First-principles data

## HfP6Sc3Zr2 (space group #12)
PET-OMAD-S (machine-learned potential) results
volume per atom: 17.8 Å^3/atom

## NNi2OZr6 (space group #12)
GGA-PBEsol results
volume per atom: 15.7 Å^3/atom

## rock-salt indium(III) arsenide, +2% biaxial strain in the (001) plane
r²SCAN results
volume per atom: 23.7 Å^3/atom
measured: unstrained InAs (F-43m): volume = 27.79 Å³/atom (diffraction)

## ordered In2S2.5Te0.5 (space group #12)
GGA-PBEsol results
volume per atom: 24.2 Å^3/atom

## Co4Nb3Zn (space group #166)
HSE results
volume per atom: 14.2 Å^3/atom

## Ba3OSi (space group #74)
LDA results
volume per atom: 28.9 Å^3/atom

## YCuOTe (space group P4/nmm), at 5 GPa
Hartree-Fock results
volume per atom: 19.7 Å^3/atom

## HSe2Y (space group #11)
r2SCAN+D3(BJ) results
volume per atom: 24.0 Å^3/atom

## ZrTiCuIn (space group P4mm)
MACE-MPA-0 (machine-learned potential) results
volume per atom: 18.3 Å^3/atom

## magnesium azide (MgN6) (space group #70)
HISS results
remark: doubtful: it relaxed to a cell whose proportions differ from the given one's by over 8%
volume per atom: 19.3 Å^3/atom

## Ag3I5In2 (space group #12)
r²SCAN results
volume per atom: 33.4 Å^3/atom

## K2NiF4-type Rb2MgF4 (space group I4/mmm), +3% uniaxial strain along [100]
GGA-PBEsol results
volume per atom: 16.4 Å^3/atom

## Al3Au5PdZr3 (space group #44)
HSE results
volume per atom: 17.8 Å^3/atom

## AuPt5 (space group #123)
HSE results
volume per atom: 15.5 Å^3/atom

## Pb3Si3Sn2 (space group #35), +0.5% biaxial strain in the (001) plane
HSE results
volume per atom: 30.9 Å^3/atom

## V2Pt3Zn (space group P4/mmm)
r2SCAN+rVV10 results
volume per atom: 13.9 Å^3/atom

## Ca2S3Sr (space group #164)
MACE-MPA-0+D3(BJ) (machine-learned potential) results
volume per atom: 23.9 Å^3/atom

## F5HfK (space group #71)
r²SCAN results
remark: doubtful: two programs disagree under PBEsol
volume per atom: 20.0 Å^3/atom

## Ga3GeMg6Si2 (space group #5), -0.8% biaxial strain in the (001) plane
GGA-PBEsol results
volume per atom: 19.0 Å^3/atom

## fergusonite lanthanum niobate, -1.6% uniaxial strain along [001]
WC results
volume per atom: 13.6 Å^3/atom
measured: unstrained LaNbO4 (C2/c): volume = 13.95 Å³/atom (diffraction)

## Ag2Se3Si (space group #44)
HSE results
volume per atom: 24.9 Å^3/atom

## Sn2Te6Zr (space group #162)
rVV10 results
volume per atom: 33.1 Å^3/atom

## beryllium hydride (BeH2) (space group #122), -2.4% uniaxial strain along [100]
optB86b-vdW results
volume per atom: 7.8 Å^3/atom
measured: unstrained BeH2 (Ibam): volume = 8.09 Å³/atom (diffraction)

## ordered Cd0.125Hg0.5Zn0.375S (space group #156)
Stillinger-Weber (force field) results
volume per atom: 22.9 Å^3/atom